Simulation summary

Li$_{4}$CdP$_{2}$ (space group R-3m, rhombohedral), (11-20) slab, 4.4 Å thick layer by HSE06@PBE => theoretical band gap E$_{g}$ 2.0 eV
MgCdS2 (space group R3m), (11-20) surface, 4.1 Å film by vdW-DF => conduction band minimum below the vacuum level 3.3 eV
ordered Sn$_{0.25}$Si$_{0.75}$ (space group Pmn2$_{1}$, orthorhombic), (100) slab, 4.0 Å slab, dangling bonds saturated with H by r2SCAN => slab thickness between the outermost non-H nuclei 2.158 Å, minimum interatomic distance excluding H atoms 2.339 Å
GeBiInTe$_{4}$, $\mathrm{Sn_{Bi}}$ center in a sheet, in-plane ε$_{xx}$ = ε$_{yy}$ = +1%, 1/4 substitution by r2SCAN+rVV10 (remark: doubtful) => WF 5.1 eV
ScAu$_{2}$ (space group I4/mmm, tetragonal), (001) slab, 8.8 Å thick layer by PBE => average DOS within approximately ±0.2 eV of the Fermi level 0.872 states/eV per atom
YB$_{2}$C$_{2}$ (space group C2/m, monoclinic), $\mathrm{Cl_{B}}$ center, substituted fraction x = 1/12 by PBE => average DOS within approximately ±0.4 eV of the Fermi level 0.132 states/eV per atom
Pb$_{3}$SnSeTe$_{3}$ (space group P4/mmm, tetragonal), (110) slab, 16.1 Å thick layer by PBE (remark: doubtful) => γ$_{surf}$ 0.1 J m-2
CuSnO$_{2}$ (space group P4mm, tetragonal) by PBE+D3(BJ) => theoretical band gap E$_{g}$ 0.0 eV
orthorhombic-I hafnium oxide (space group Pbca, orthorhombic) by LDA (remark: doubtful: it includes the strain energy of another functional's geometry) => ΔE$_{f}$ -4.0 eV per atom; vs measured: HfO2 (P21/c): formation enthalpy = -1145 kJ/mol, or -3.955 eV/atom (298 K, Barin thermochemical tables)
BaSrNb2O6 (space group P4/mmm), neutral O vacancy (4-fold site), 30-atom cell, from the pure elements by PBEsol (remark: doubtful: it includes the strain energy of another functional's geometry) => defect formation enthalpy ΔH$_{f}$ 6.5 eV
GaAl2N3 (space group P3m1), neutral Al vacancy (site 2 of 2), 24-atom cell by rSCAN => net μ$_{spin}$ per cell 3 μ_B, maximum site-projected spin moment 0.266 μ_B
cubic double perovskite strontium aluminum tantalate by PBEsol => lattice constant a 7.778 Å; vs measured: a = 7.791 Å (double perovskite)
B$_{2}$AsSb (space group R3m, rhombohedral), (11-20) slab, 5.3 Å thick layer by PET-MAD-S 1.6 (machine-learned potential) => γ$_{surf}$ 1.3 J m-2
GaAlO$_{3}$ (space group Pmn2$_{1}$, orthorhombic), (100) slab, 9.2 Å thick layer by HSEsol (remark: doubtful: the cells may differ in a second way, such as a distortion that only some of them made, so their differences needn't come from the stated change) => theoretical E$_{g}$^dir 4.217 eV; vs measured: GaAlO3 (alloy, R-3c): band gap = 6.45 eV (film, XPS energy-loss onset)
TiW (space group Cmmm), (010) surface, 4.5 Å film by r2SCAN+rVV10 (remark: doubtful: it includes the strain energy of another functional's geometry) => γ$_{surf}$ 2.9 J m-2
CoRuV2Ge2 (space group Pmn21) by PBEsol => lattice constant a 3.780 Å, b lattice parameter 5.976 Å, unit cell dimension c 7.069 Å, mass per unit volume 8.468 g/cm³, avg. NN distance r$_{NN}$ 2.423 Å, min. internuclear distance 2.346 Å